DFT results

According to optB88-vdW, ZrHfSSe3 (P3m1) (under biaxial strain of +1.5% in the (0001) plane) has a volume per atom of 25.3 Å³ per atom.
According to DFT-PBEsol, ZrSi2O (Cmmm) has a mean density of states in a window of roughly ±0.2 eV centred on EF of 0.330 states/eV per atom.
At the r²SCAN+rVV10 level, CdSnO2 (P4mm) shows a volume per atom of 16.6 Å³ per atom.
At the DFT-r2SCAN level, PtAu3Bi2Sn2 (P3m1) shows an electronic density of states at the Fermi level N(EF) of 0.415 states/eV per atom.
According to PBE+D3(BJ), aluminium antimonide (AlSb) (+0.8% uniaxial deformation along [110]) has a volume per atom of 29.3 Å³ per atom. In the lab, unstrained AlSb (F-43m) shows a volume of 28.86 Å³/atom (diffraction).
According to PET-OMat-S (machine-learned potential), Na2CoSnO4 (C2/m) (-1% biaxial strain in the (001) plane) has a strain energy of 1.413 meV atom⁻¹ and a mean in-plane stress (negative in compression) of -1.977 GPa.
According to DFT-PBE, AlAg5Sc2 (R-3m) (-1% uniaxial deformation along [11-20]) has a c-axis length of 23.07 Å, a theoretical density of 7.420 g/cc, a mean NN distance of 2.833 Å, a min. Sc–1NN distance of 2.837 Å, a largest Sc–ligand distance in the first coordination shell of 3.391 Å and a mean lateral strain ε_lat of 0.432 %.
At the DFT-PBEsol level, NbTaAs2 (Imm2) (under biaxial strain of +0.5% in the (001) plane) shows a volume per atom of 17.2 Å³ per atom.
According to DFT (LDA), SnTiS3Se (P3m1) (remark: without LO-TO splitting) has a highest optical phonon frequency at Γ of 368 cm^-1.
According to DFT-PBE, RuAu4 (R-3m) (-0.75% biaxial strain in the (0001) plane) has a unit-cell parameter a of 2.851 Å, a c-axis length of 36.28 Å, a theoretical density of 17.34 g/cc, a mean NN distance of 2.834 Å, a min. Au–1NN distance of 2.822 Å and a largest Au–ligand distance in the first coordination shell of 3.016 Å.
According to DFT-PBE, Cd2MgSTe2 (Imm2) ((100)-plane biaxial strain: +3%, cell clamped out of plane) has a strain energy of 13.77 meV atom⁻¹ and a mean in-plane stress (negative in compression) of 2.335 GPa.
According to CHGNet 0.3.0+D3(BJ) (machine-learned potential), ZnCdSe2 (P3m1) has a lowest Γ-point phonon frequency excluding acoustic modes (imaginary reported as negative) of 32.62 cm^-1.